Compound; Space group; System; Functional; Remark; Calculated smallest direct gap [eV]; measured
alpha-quartz silica(0001); -; 5.5 Å film; PBE0@PBE; -; 6.385; bulk SiO2 (P42/mnm): optical gap = 8.75 eV (single crystal, 290 K, optical absorption threshold)
θ-alumina(100); #12; 11.4 Å film; HSE06@PBE; -; 6.497; bulk Al2O3 (sapphire, R-3c): band gap = 9.0 eV (300 K)
Ba2ZrS4; I4/mmm; -; HSE06@PBE; -; 1.763; -
indium monosulfide (InS); #187; 2D sheet, 2 layers; PBE+D3(BJ); -; 1.450; bulk InS (orthorhombic, Pnnm): smallest direct gap = 2.58 eV (single crystal, 10 K, optical absorption)
InAl5P6(010); #8; 11.7 Å film; DFT-HSE06; -; 2.366; -
ilmenite-type lithium niobate(10-11); #148; 8.7 Å film; DFT-PBE; -; 3.729; bulk LiNbO3 (R3c): smallest direct gap = 4.0 eV (single crystal, 298 K, direct transition)
Sb2AsClBr2; #31; -; PBE+D3(BJ); doubtful: the gap is so narrow that the bands may be crossed or inverted; 0.189; -
AlGaN2(110); #123; 10.3 Å film; PBE0@PBE; -; 3.289; -
YLu2N3(010); #71; 4.8 Å film; DFT-HSE06; -; 1.605; -
PtSnS4; #12; 2D sheet, 2 layers; PBE+D3(BJ); -; 1.530; -
SnSSe; Imma; (110) surface, 8.0 Å film; DFT-PBEsol; -; 0.689; -
NaSnN; P63mc; -; HSE06@PBE; -; 2.208; -
β-Ge3N4; P63/m; -; DFT-PBE; -; 2.206; -
GaInP2; #31; -; PBEsol+D3(BJ); -; 1.138; Ga0.5In0.5P (alloy, F-43m): band gap = 1.9 eV (298 K, direct, random alloy (disordered Ga/In))
Hg2GeO4; #70; 2D sheet, 2 layers; rVV10; -; 2.480; -
Ga3LiNa2S3Se3(10-10); #157; 5.6 Å film; HSE06@PBE; doubtful: the cells may differ in a second way, such as a distortion that only some of them made, so their differences needn't come from the stated change; 3.197; -
InSr2PO6(110); #225; 5.4 Å film; HSE06@PBE; -; 3.501; -
wurtzite magnesium oxide; #186; -; HSE06+D3(BJ); -; 5.095; MgO (rock salt, Fm-3m): band gap = 7.7 eV
YAuS2(11-20); #156; 4.4 Å film; DFT-PBE; doubtful: the cells may differ in a second way, such as a distortion that only some of them made, so their differences needn't come from the stated change; 1.728; -
GeSiO4(100); #65; 6.1 Å film; PBE+D3; -; 2.736; -
tin(IV) fluoride (SnF4); #139; 2D sheet, 1 layer; PBE+D3(BJ); -; 4.046; -
wurtzite aluminum arsenide(11-20); -; 8.1 Å film; PBE0@PBE; -; 3.056; bulk AlAs (zincblende, F-43m): smallest direct gap = 2.95 eV (300 K)
AlBNP(11-20); #156; 9.5 Å film; HSE06@PBE; -; 2.363; -
Cu2O; Pn-3m; -; DFT-r2SCAN; -; 0.771; band gap = 2.06 eV (cuprite)